DFT results

PBEsol predicts that Ag4Sc (space group #87) (in the ScCd4 lattice) has an electronic density of states at the Fermi level N(EF) of 0.501 states/eV per atom. MACE-MPA-0 (machine-learned potential) predicts that GeSi3O8 (space group #65) has a volume of 8.5 A^3/atom. SevenNet-0 (machine-learned potential) gives MoTaC2 (space group #123) (in the ZrTaC2 lattice) a B0 of 199 GPa. TPSS gives Ge3TiO8 (space group C2/m) (remark: doubtful: it includes the strain energy of another functional's geometry) a formation enthalpy of -2.05 eV atom⁻¹. MACE-MPA-0 (machine-learned potential) gives AlGaIn2As4 (space group #25) a volume of 26.6 A^3/atom. PET-OMAD-S (machine-learned potential) gives Zr10CrSb5 (space group I422) (+2% uniaxial strain along [110], other dimensions held) an E_strain of 5.013 meV/atom and an applied uniaxial stress (σ > 0 for tension) of 3.724 GPa. r2SCAN+rVV10 gives ReMoTe4 (space group #187) (1 GPa) (remark: doubtful) a largest on-site spin moment of 1.013 μB. Experiment gives Ga2PAs (alloy, F-43m) a band gap of 2.0 eV (300 K). mBJ gives Ga2PAs (space group #31) a calculated bandgap of 2.05 eV.